Cs4Re6(CN)4S9(11-1) surface (P-1, No. 2), terminated by 2 N (out of CsN2S2) over Cs (out of Cs2S2), 2 C, CsS2 (out of Cs2S2), 2 S, 2 Re, CsS2 (out of CsN2S2) and CsN2S2, from the bulk band edges; r²SCAN+rVV10; ionization energy: 5.05 eV
RbCd(CO3)F(10-10) surface (P-6m2, No. 187), terminated by Rb over 2 O, from the bulk band edges; r²SCAN; ionization energy: 3.84 eV
BaMgBiF(102) surface (P4/nmm, No. 129), terminated by MgF over Bi, from the bulk band edges; HSE; ionization energy: 3.81 eV
Ba2Sc2(B2O5)(BO3)2 (C2/c), (101) surface, ending in half a plane of ScO2 over BO, from the bulk band edges; HSE; ionization energy: 6.94 eV
TlTbSe2 (R-3m), (10-110) surface, ending in Se over TlTb, from the bulk band edges; r²SCAN+rVV10 (remark: 4f levels left out); ionization energy: 4.51 eV
YCrO4F (C2/m), (110) surface, ending in half a plane of O over half a plane of O and Cr, from the bulk band edges; r²SCAN; ionization energy: 8.61 eV
TlYTe2 (R-3m), (10-14) surface, ending in Te over TlY, from the bulk band edges; r²SCAN+rVV10; ionization energy: 4.05 eV
Ba4Bi2O9 (P-1), (10-2) surface, ending in O over Ba2Bi4O8, from the bulk band edges; r²SCAN; ionization energy: 5.03 eV
DyTaO4(11-1) surface (P2/c, No. 13), terminated by O over 2 O, from the bulk band edges; r²SCAN (remark: 4f levels left out); ionization energy: 7.53 eV
Pb9O4Br10(110) surface (P4/n, No. 85), terminated by half a layer of Br over Br and Pb, from the bulk band edges; HSE; ionization energy: 6.95 eV
NiMoO4(010) surface (Cmcm, No. 63), terminated by 2 O over Mo, from the bulk band edges; r²SCAN+U; ionization energy: 9.18 eV
Ba2HfO4(100) surface (I4/mmm, No. 139), terminated by Ba2HfO4 over Ba2HfO4, from the bulk band edges; r²SCAN; ionization energy: 4.23 eV
Co2V2O5(SeO3)2(102) surface (P21/m, No. 11), terminated by O over O, 3 O, O4Se, Co2V2O2 and Se, from the bulk band edges; HSE; ionization energy: 7.16 eV
Bi3InS6 (Cmc21), (130) surface, ending in S over BiS, from the bulk band edges; HSE; ionization energy: 6.11 eV
Ba3P2(332) surface (Ia-3, No. 206), terminated by Ba over Ba, half a layer of P, Ba2P2, Ba3P2 (out of Ba5P2) and Ba, from the bulk band edges; r²SCAN+rVV10; ionization energy: 2.71 eV
RbCaBr3(001) surface (Pnma, No. 62), terminated by 2 Br over Br, from the bulk band edges; HSE; ionization energy: 7.88 eV
Sr2VN3(021) surface (C2/c, No. 15), terminated by Sr over N, Sr (out of SrN), N (out of SrN), V, N and SrN, from the bulk band edges; r²SCAN; ionization energy: 2.66 eV
HfW2O8(110) surface (P213, No. 198), terminated by O (out of Hf2W2O5) over O, W, O, O, 2 O, O, Hf2W2O4 (out of Hf2W2O5) and O, from the bulk band edges; HSE; ionization energy: 9.99 eV
CaSnO2S(100) surface (P4mm, No. 99), terminated by CaO over SnOS, from the bulk band edges; r²SCAN; ionization energy: 4.20 eV
Hf7ZrO16(001) surface (I-4m2, No. 119), terminated by 4 O over 4 Hf, from the bulk band edges; HSE; ionization energy: 9.06 eV
Ba2YInTe5 (Cmc21), (100) surface, ending in half a plane of Ba2YInTe5 over Ba2YInTe5, from the bulk band edges; HSE; ionization energy: 4.97 eV
BiMnGaO5(100) surface (Pbam, No. 55), terminated by BiO2 over GaO2, from the bulk band edges; r²SCAN+U; ionization energy: 5.77 eV
Zn2MnTe3(010) surface (Cc, No. 9), terminated by ZnMnTe2 over ZnMnTe2, from the bulk band edges; r²SCAN+rVV10; ionization energy: 5.57 eV
CoMnV4O12(01-1) surface (P1, No. 1), terminated by 2 O over CoV2, from the bulk band edges; r²SCAN+U; ionization energy: 7.67 eV
rhombohedral K2LiAlF6(0001) surface (R-3m, No. 166), terminated by half a layer of Li over KF3, from the bulk band edges; HSE; ionization energy: 7.73 eV
BiCuPtS3(010) surface (P212121, No. 19), terminated by BiCuPtS3 over BiCuPtS3, from the bulk band edges; HSE; ionization energy: 5.68 eV
Ba4Ru3O10(010) surface (Cmce, No. 64), terminated by O over Ba and RuO, from the bulk band edges; r²SCAN; ionization energy: 2.43 eV
MnAlSi(001) surface (I4mm, No. 107), terminated by Al over Mn, from the bulk band edges; HSE; ionization energy: 4.12 eV
CrF5(010) surface (Pbcm, No. 57), terminated by half a layer of F over F, from the bulk band edges; r²SCAN+U+rVV10; ionization energy: 9.39 eV
Na2UO2(BO3) (Cmcm, No. 63), (110) surface plane, terminated by O over U, from the bulk band edges; HSE; ionization energy: 5.15 eV
alpha-Ca(BH4)2(001) surface (Fddd, No. 70), terminated by 2 H over BH2, from the bulk band edges; HSE; ionization energy: 8.35 eV
BaCuSeF(100) surface (P4/nmm, No. 129), terminated by BaCuSeF over BaCuSeF, from the bulk band edges; HSE; ionization energy: 3.76 eV; vs experimental value: BaCuSeF (P4/nmm): ionisation energy = 5.17 eV (film, XPS/UPS)